MACE-MPA-0 (machine-learned potential) predicts that LaNaTi$_2$O$_6$ in P4/mmm, tetragonal has a VRH shear modulus G of 95.52 GPa, a polycrystalline Young's modulus (Hill) of 245.3 GPa, a C$_{11}$ of 330.7 GPa, a C$_{12}$ of 100.6 GPa, a C$_{13}$ of 130.3 GPa and a C$_{33}$ of 319.3 GPa.
SevenNet-l3i5 (machine-learned potential) gives westerveldite (FeAs) (-1.5% biaxial strain parallel to (100)) a total energy per atom referenced to zero strain of 1.976 meV per atom and a half-trace of the in-plane stress tensor (compression negative) of -1.689 GPa.
PET-MAD-S 1.6 (machine-learned potential) predicts that Al$_3$As$_2$Sb in I$\bar{4}$m2, tetragonal has a mean atomic volume of 25.0 A^3/atom.
GGA-PBE predicts that ordered ZnSe$_{0.4}$Te$_{0.6}$ in R3m, rhombohedral (+1% biaxial strain parallel to (10$\bar{1}$0)) has a directional harmonic mean hole mass ⟨1/m$_h$*⟩⁻¹ of 0.181 mₑ, a total energy per atom referenced to zero strain of 1.361 meV per atom and a half-trace of the in-plane stress tensor (compression negative) of 0.875 GPa.
vdW-DF-C09 gives cubic LiNbO$_3$ a computed E$_{gap}$ of 1.54 eV. Measurements on LiNbO3 (ferroelectric, R3c) find an optical gap of 3.78 eV (direct, optical absorption).
HSE predicts that In3PAs2 in Pmm2 (-2% biaxial strain in the (001) plane) has a computed lowest direct band-gap energy E$_{dir}$ of 0.687 eV. In the lab, unstrained In3PAs2 (alloy, F-43m) shows a band gap of 0.7 eV (0 K, transmission edge and photoluminescence).
DFT-LDA gives TaNbV2N4 in Pm (-1.5% uniaxial strain along [100]) a computed E$_{gap}$ of 0.00 eV.
r²SCAN gives PbCl2-type ThO$_2$ (remark: without LO-TO splitting) a highest phonon wavenumber at q = 0 (without LO–TO splitting) of 602 cm^-1. Experimentally, ThO2 (Fm-3m) has a highest zone-centre phonon of 465.7 cm⁻¹ (Raman).